Task: estimate the DFT-PBE result for ordered Hf0.75Zr0.25O2 (P-4m2, #115) (ε_biax = -1% in the (100) plane).
Answer: electron effective mass 1.01 m_e

Q: What does DFT (r2SCAN) give for AuSi3Sr (I4mm, #107) (ε_biax = +1.5% in the (001) plane)?
A: The lowest optical phonon at the zone centre (negative if imaginary) is 102.3 cm⁻¹.

Task: estimate the DFT (r2SCAN) result for Ba3PbHf2O9 (P4/mmm).
Answer: hole mass (harmonic mean over directions) 0.633 m_e, shear modulus (Hill average) 95.29 GPa, Young's modulus (Hill average) 237.2 GPa, elastic constant C11 303.3 GPa and elastic constant C12 81.42 GPa

Q: What does DFT (LDA) give for AlB2-type B2Hf (-1.6% [0001] uniaxial strain)?
A: The density of states within about 0.2 eV of the Fermi level is 0.101 states/eV per atom, the energy relative to the unstrained cell is 3.729 meV/atom and the uniaxial stress, positive in tension is -7.181 GPa.

Q: What does DFT-PBEsol give for B2CNi2Pr (I4/mmm, #139) (ε_biax = +1.2% in the (110) plane)?
A: The mean in-plane stress, positive in tension is 4.002 GPa.

Task: estimate the SevenNet-0 (machine-learned potential) result for Nb2O8TiW (Cm, #8) (+0.75% [001] uniaxial strain).
Answer: energy relative to the unstrained cell 0.114 meV/atom and uniaxial stress, positive in tension 0.493 GPa

As measured, In2O3 (R-3c) has a = 5.487, c = 14.51 Å (α, corundum) and a density of 7.31 g/cm³ (rhombohedral, calculated from the unit cell).
Q: What does DFT-PBE give for rh-In2O3?
A: The lattice constant a is 5.581 Å, the lattice constant c is 14.77 Å, the density is 6.945 g/cm³, the mean distance to the nearest neighbour is 2.158 Å, the shortest distance from In to its first shell of neighbours is 2.158 Å and the longest distance from In to its first shell of neighbours is 2.289 Å.

Task: estimate the GW (G0W0@PBE) result for ordered Sn0.125Si0.875 (P-43m, #215) (+1% [110] uniaxial strain).
Answer: calculated band gap 0.60 eV

Task: estimate the DFT-PBEsol result for S4SnW (Imma, #74) (-3% (001) biaxial strain, out-of-plane dimension fixed).
Answer: mean distance to the nearest neighbour 2.419 Å, shortest distance from S to its first shell of neighbours 2.367 Å and longest distance from S to its first shell of neighbours 2.606 Å

When unstrained AgZn (phase not stated) is measured, the band gap is 0 eV (metallic, no gap).
Task: estimate the PBEsol+SOC result for beta′-AgZn (Pm-3m) (+1% uniaxial strain along [111], other dimensions held).
Answer: calculated band gap 0.00 eV

Measurements on LuTe (Fm-3m) find a volume of 26.48 Å³/atom (diffraction).
Task: estimate the PET-OMat-S (machine-learned potential) result for rock salt LuTe.
Answer: volume 27.6 Å³/atom

Measurements on unstrained BaO3Ti (P4mm) find a band gap of 3.25 eV.
Task: estimate the DFT-PBEsol result for rhombohedral BaO3Ti (R3m, #160) (+2% [0001] uniaxial strain).
Answer: calculated band gap 2.71 eV

Q: What does SevenNet-l3i5 (machine-learned potential) give for Ge3Si11 (R3m) (+1% uniaxial strain along [0001])?
A: The volume is 21.2 Å³/atom.

Q: What does DFT-PBEsol give for HgPb4SnTe6 (P-3m1, #164) (remark: doubtful: it includes the strain energy of another functional's geometry)?
A: The formation energy is -0.28 eV/atom.

Q: What does r2SCAN+D3(BJ) give for CGe11 (P3m1, #156)?
A: The density of states within about 0.4 eV of the Fermi level is 0.064 states/eV per atom.

Task: estimate the hybrid DFT (HSE06) result for Li2TaAsO6 (P4/m) (on the lattice of Li2TaNbO6).
Answer: calculated band gap 1.49 eV